{"formula": "InCl₃", "case": "point defect Ti_In in a sheet, 1 in 8", "xc": "PBEsol", "electron affinity [eV]": 5.02}
{"formula": "GeS", "sg": "P6₃mc", "case": "free-standing 2D crystal, 1 layer", "xc": "r2SCAN+rVV10", "remark": "doubtful", "electron affinity [eV]": 3.90, "experiment": "GeS (Pnma): electron affinity = 4.11 eV (photoemission ionisation energy minus band gap)"}
{"formula": "Na3ScF6", "sg": "P21/c", "case": "(001) surface, 8.1 Å film", "xc": "r2SCAN", "electron affinity [eV]": 0.71}
{"formula": "RbTlS", "sg": "P3m1", "case": "(112̄0) surface, 6.4 Å film", "xc": "PBEsol", "electron affinity [eV]": 2.38}
{"formula": "Cd₅S₂Se₂Te", "sg": "Cm", "case": "(010) surface, 4.3 Å film", "xc": "PBEsol", "electron affinity [eV]": 3.74}
{"formula": "InGa₂AlO₆", "sg": "C2/c", "case": "(110) surface, 13.0 Å film", "xc": "PBEsol", "electron affinity [eV]": 4.79}
{"formula": "Tl₂HfSe₃", "sg": "P2₁/m", "case": "free-standing 2D crystal, 1 layer", "xc": "r2SCAN", "electron affinity [eV]": 3.13}
{"formula": "Cd₂ZnS₂Te", "sg": "P3m1", "case": "(112̄0) surface, 4.1 Å film", "xc": "r2SCAN", "electron affinity [eV]": 3.42}
{"formula": "Al2O3", "sg": "Cmc21", "case": "(100) surface, 14.6 Å film", "xc": "optB88-vdW", "electron affinity [eV]": 6.71, "experiment": "Al2O3 (amorphous): electron affinity = 3 eV"}
{"formula": "Pb₄CdS₅", "sg": "Immm", "case": "(100) surface, 4.1 Å film", "xc": "rev-vdW-DF2", "remark": "doubtful: the cells may differ in a second way, such as a distortion that only some of them made, so their differences needn't come from the stated change", "electron affinity [eV]": 3.29}
{"formula": "In3AsSSe2", "sg": "Pmn21", "case": "(100) surface, 6.2 Å film", "xc": "PBEsol", "electron affinity [eV]": 4.44}
{"formula": "Ba₂CaSeO₆", "sg": "Fm3̄m", "case": "(110) surface, 11.5 Å film", "xc": "HSE06", "electron affinity [eV]": 2.57}
{"formula": "ZnGePAs", "sg": "Cc", "case": "(010) surface, 15.7 Å film", "xc": "HSE06", "electron affinity [eV]": 4.35}
{"formula": "Cs₂BaCd₂O₄", "sg": "C2/m", "case": "(010) surface, 7.9 Å film", "xc": "HSE06", "electron affinity [eV]": 1.41}
{"formula": "Sc₃AsTe₃", "sg": "P2₁/m", "case": "(010) surface, 3.9 Å film", "xc": "r2SCAN", "electron affinity [eV]": 4.33}
{"formula": "Ga₆Te₅Se", "case": "point defect Hg_Ga (site 2 of 6) in a sheet, 1 in 18", "xc": "r2SCAN", "remark": "doubtful", "electron affinity [eV]": 4.96}
{"formula": "CdSiP₂ chalcopyrite", "case": "(110) surface, 14.0 Å film", "xc": "HISS+SOC", "electron affinity [eV]": 4.11}
{"formula": "Rb₂CaZn₂S₄", "sg": "C2/m", "case": "(010) surface, 4.0 Å film", "xc": "HSE06", "electron affinity [eV]": 1.59}
{"formula": "BaCuAs", "sg": "P213", "case": "(001) surface, 13.2 Å film", "xc": "r2SCAN", "electron affinity [eV]": 1.88}
{"formula": "HgZn₄Te₅", "sg": "Imm2", "case": "(100) surface, 8.7 Å film", "xc": "r2SCAN", "electron affinity [eV]": 3.52}
{"formula": "Hg₅Se₃Te₂", "sg": "Imm2", "case": "(010) surface, 11.1 Å film", "xc": "r2SCAN+D4", "electron affinity [eV]": 4.75}
{"formula": "Pt₂S₃Se", "case": "point defect Te_S (site 1 of 3) in a sheet, 16.7% Te", "xc": "PBEsol", "remark": "doubtful", "electron affinity [eV]": 4.24}
{"formula": "Mg2Pb3S3Se2", "sg": "R3m", "case": "(11-20) surface, 6.0 Å film", "xc": "r2SCAN", "electron affinity [eV]": 4.12}
{"formula": "perovskite LuGaO₃", "case": "(100) surface, 11.0 Å film", "xc": "SOGGA", "electron affinity [eV]": 3.60}